r2SCAN predicts that YZrP2 in R-3m has a modulus of rigidity (G) of 74.8 GPa, a Young's modulus E of 185 GPa, a Poisson ratio (ν) of 0.23, a crystallographic density D_x of 4.92 g/cm3, a bulk modulus under hydrostatic loading of 115 GPa and a universal anisotropy index A^U of 0.76.
r2SCAN+rVV10 gives cesium potassium lithium bromide (CsK2LiBr4) in Cmcm, No. 63 a V_zz at the Cs nucleus of -2.18 ×10²¹ V/m², a η_Q(Cs) of 0.49, an absolute value of eQV_zz/h at the cesium nucleus of 0.181 MHz, a highest-frequency Cs NQR line of 0.038 MHz, a V_zz at the K nucleus of 0.41 ×10²¹ V/m² and a η_Q(K) of 0.48.
HSE06 predicts that lanthanum copper antimonide (La3Cu3Sb4) in I-43d, No. 220 has a theoretical E_g (direct) of 0.56 eV, a theoretical band-gap energy (incl. SOC) of 0.41 eV and a theoretical lowest direct energy gap with spin–orbit effects of 0.46 eV.
r2SCAN+U predicts that BaFe12O19 in P63/mmc has a volume per atom of 11.0 Å³ per atom. Experimentally, BaFe12O19 (P63/mmc) has a volume of 10.55 Å³/atom (diffraction).
r2SCAN+rVV10 predicts that cesium calcium chloride (Cs2CaCl4) in I4/mmm, No. 139 has an electron band mass of 0.45 m_e.
r2SCAN gives Ba3Sr9Al4O16F4 in P422, No. 89 an average Ba Bader charge of 1.57 e, an average Sr Bader charge of 1.60 e, an average Al Bader charge of 2.53 e, an average O Bader charge of -1.61 e and an average F Bader charge of -0.86 e.
r2SCAN gives potassium scandium uranium sulfide (K4Sc3US8) in R-3m, No. 166 a volume per atom of 24.1 Å³ per atom.
r2SCAN gives ScTaFeRu in F-43m a maximum spin moment within an atomic sphere of 0.89 μB.
r2SCAN+rVV10 shifted to the HSE06 gap gives C8H6ClNO in P2_1/c, No. 14 a refractive index n at 29° from [100] (λ = 589 nm) of 1.56, a RI at 589 nm (along b) of 1.85 and a refractive index at 589 nm at 27° to the c axis of 2.10.
r2SCAN gives tantalum disilicide in I4/mmm, No. 139 a B_0 of 192 GPa. In the lab, TaSi2 (P6422) shows a bulk modulus of 192.5 GPa (295 K, resonant ultrasound spectroscopy).
r2SCAN shifted to the HSE06 gap predicts that LiCm2HO3 in Immm, No. 71 has a lowest photon energy with direct absorption coefficient α_dir ≥ 1 μm⁻¹ of 4.09 eV, a theoretical energy difference ΔE (absorption onset minus band gap) of 0.92 eV, a lowest photon energy with direct absorption coefficient α_dir ≥ 10 μm⁻¹ of 4.65 eV, a coefficient of direct absorption for 589 nm light of 0.00 per μm and an ideal solar cell efficiency for a 0.5 μm thick absorber with direct absorption only of 0.0 %.
r2SCAN+rVV10 gives Na2USnTe4 in P2/m an average Na Bader charge of 0.85 e, an average U Bader charge of 1.78 e, an average Sn Bader charge of 0.77 e and an average Te Bader charge of -1.06 e.
r2SCAN+rVV10 predicts that rubidium lead rhodium chloride (RbPbRhCl6) in P312, No. 149 has a d_NN(Rh–Cl) of 2.36 Å, a d_NN(Pb–Cl) of 2.88 Å and a d_NN(Rb–Cl) of 3.23 Å.
r2SCAN predicts that Ba2NiCuZn6 intermetallic in Fm-3m, No. 225 has a crystallographic density D_x of 6.11 g/cm3.
r2SCAN+rVV10 gives strontium iridium phosphide (Sr2IrP) in Amm2, No. 38 an average Sr Bader charge of 1.31 e, an average Ir Bader charge of -1.47 e and an average P Bader charge of -1.16 e.
r2SCAN gives Sr2Ag16In intermetallic in R3m, No. 160 a ρλ product along the least favorable axis of 17.3 ×10⁻¹⁶ Ω m².
HSE06 predicts that LiCuGa2Te4 in I-4 has a theoretical bandgap energy of 1.81 eV.
r2SCAN predicts that Sc3CS2 in C2/m, No. 12 has a CIELAB lightness L* of 60, a CIE a* of -10, a CIELAB b* of -5 and a CIELAB chroma of 11.
r2SCAN predicts that lanthanum zinc germanide (La2ZnGe3) in Fmmm, No. 69 has an energy width ΔE of the hyperbolic window of 0.00 eV and a mean imaginary dielectric constant ε₂ due to interband transitions at wavelengths of 800 to 2500 nm of 42.
r2SCAN gives WRh5Ga4 intermetallic in P4/mmm, No. 123 an interband ε_2 at 0.5 eV of 49, an interband ε_2 at 0.75 eV of 38, an interband ε_2 at 1 eV of 34, an interband ε_2 at 1.25 eV of 29, an interband ε_2 at 1.5 eV of 25 and an interband ε_2 at 2 eV of 19.
HSE06 predicts that K4Pb9 intermetallic in P2_1/m, No. 11 has a theoretical bandgap energy of 0.49 eV.
r2SCAN+rVV10 shifted to the HSE06 gap gives potassium scandium bromide (K3ScBr6) in P2_1/c, No. 14 a refractive index n (λ → ∞) of 1.74, an electronic contribution to the dielectric constant of 3.03, a refractive index at 589 nm of 1.78, a birefringence Δn at long wavelengths of 0.006, an optical anisotropy Δn (589 nm) of 0.007 and an Abbe number V_d of 27.
r2SCAN+U gives CrTa2O5N in P1 an elastic stiffness C11 of 300 GPa, an elastic stiffness C12 of 204 GPa, an elastic stiffness C13 of 161 GPa, an elastic stiffness C22 of 297 GPa, an elastic stiffness C23 of 161 GPa and an elastic stiffness C33 of 480 GPa.
r2SCAN gives gallium monoxide in Immm, No. 71 a splitting of the top two valence bands of 2.00 eV.
r2SCAN predicts that Ca4Al intermetallic in Ibam, No. 72 has a V_zz at the Al nucleus of 1.88 ×10²¹ V/m², a η_Q(Al) of 0.79, an absolute value of eQV_zz/h at the aluminum nucleus of 6.67 MHz and a highest-frequency Al NQR line of 1.83 MHz.
r2SCAN predicts that cobalt beryllium germanide (Co3Be2Ge) in P-3m1, No. 164 has an occupation n_3d per Co atom of 8.0, an occupied Co 3d band centre relative to E_F of -1.87 eV, an occupation n_4s per Ge atom of 1.2, an occupied Ge 4s band centre relative to E_F of -10.29 eV, an occupation n_4p per Ge atom of 2.8 and an occupied Ge 4p band centre relative to E_F of -5.08 eV.
r2SCAN gives Y4ScRu5 intermetallic in P4/mmm, No. 123 a D(E_F) of 0.69 per eV per atom.
r2SCAN predicts that erbium nickel phosphide (Er2Ni12P7) in P-6, No. 174 has a D(E_F) of 0.47 per eV per atom.
r2SCAN+rVV10 gives Cs3Er3US8 in R-3m a V_zz at the Cs nucleus of -15.6 ×10²¹ V/m², a η_Q(Cs) of 0.51, an absolute value of eQV_zz/h at the cesium nucleus of 1.29 MHz and a highest-frequency Cs NQR line of 0.270 MHz.
r2SCAN predicts that AgZn2WO6 in C2/m has an occupation n_4d per Ag atom of 9.4, a barycentre of the filled part of the Ag 4d band referenced to the valence band edge E_v of -3.38 eV, an occupation n_3d per Zn atom of 9.9, a barycentre of the filled part of the Zn 3d band referenced to the valence band edge E_v of -5.14 eV, an occupation n_5d per W atom of 3.1 and a barycentre of the filled part of the W 5d band referenced to the valence band edge E_v of -5.11 eV.
r2SCAN+U shifted to the HSE06 gap gives manganese niobium vanadium oxide (Mn2NbV3O12) in Pm, No. 6 a refractive index n at 4° from [100] (λ = 589 nm) of 2.45, a RI at 589 nm (along b) of 2.46 and a refractive index at 589 nm nearly normal to the ab plane of 2.79.
r2SCAN+rVV10 gives cesium cadmium tin chloride (Cs2CdSnCl6) in Fm-3m, No. 225 a V_zz at the Cs nucleus of 0.00 ×10²¹ V/m², a V_zz at the Cd nucleus of 0.00 ×10²¹ V/m², a V_zz at the Sn nucleus of 0.00 ×10²¹ V/m², a V_zz at the Cl nucleus of 10.8 ×10²¹ V/m², a η_Q(Cl) of 0.00 and an absolute value of eQV_zz/h at the chlorine nucleus of 21.3 MHz.